Calculated properties

CaZnP2 (calcium zinc phosphide) in P4/mmm by r2SCAN → calculated VBM–CBM gap 0.00 eV
Sr2P2S6 in P21/c by r2SCAN+rVV10 → calculated VBM–CBM gap 3.50 eV
Ca5MgTi6O18 (calcium magnesium titanium oxide) in P3 by HSE06 → calculated VBM–CBM gap 5.33 eV
CuScTe2 in Cc by HSE06 → calculated VBM–CBM gap 0.75 eV
BaPb4S5 (barium lead sulfide) in I4/m by G0W0 with spin-orbit coupling → calculated VBM–CBM gap 1.52 eV
cubic Ca2Si by HSE06 → calculated VBM–CBM gap 1.03 eV [observed: Ca2Si (Pnma): band gap 0.9 eV (298 K)]
KTlCuCl3 in Cmcm by HSE06 → calculated VBM–CBM gap 3.14 eV
CuTe2I in P21/c by HSE06 → calculated VBM–CBM gap 1.50 eV [observed: optical gap 1.2 eV (single crystal, 298 K, spectral reflectance)]
Pb2BiO2 (lead bismuth oxide) in P21/c by HSE06 → calculated VBM–CBM gap 1.06 eV
CaZn2Sb2 (calcium zinc antimonide) in P-3m1 by HSE06 → calculated VBM–CBM gap 0.51 eV [observed: band gap 0.26 eV (polycrystal, thermal gap from the Seebeck maximum)]
RaBaZnN2 (radium barium zinc nitride) in C2/m by r2SCAN+rVV10 → calculated VBM–CBM gap 1.31 eV
Cs3Sn2Br7 (cesium tin bromide) in I4/mmm by HSE06 → calculated VBM–CBM gap 1.30 eV
Sr2WO5 (strontium tungsten oxide) in Pna21 by DD-r2SCANH with spin-orbit coupling → calculated VBM–CBM gap 5.44 eV [observed: band gap 4.0 eV (powder, UV-vis diffuse reflectance)]
TbNiSi3 (terbium nickel silicide) in Cmmm by r2SCAN (remark: 4f levels left out) → calculated VBM–CBM gap 0.00 eV
NaWO3(OH)·H2O in P21 by HSE06 → calculated VBM–CBM gap 3.53 eV
BaCd2I6 in Pmmn by r2SCAN+rVV10 → calculated VBM–CBM gap 2.89 eV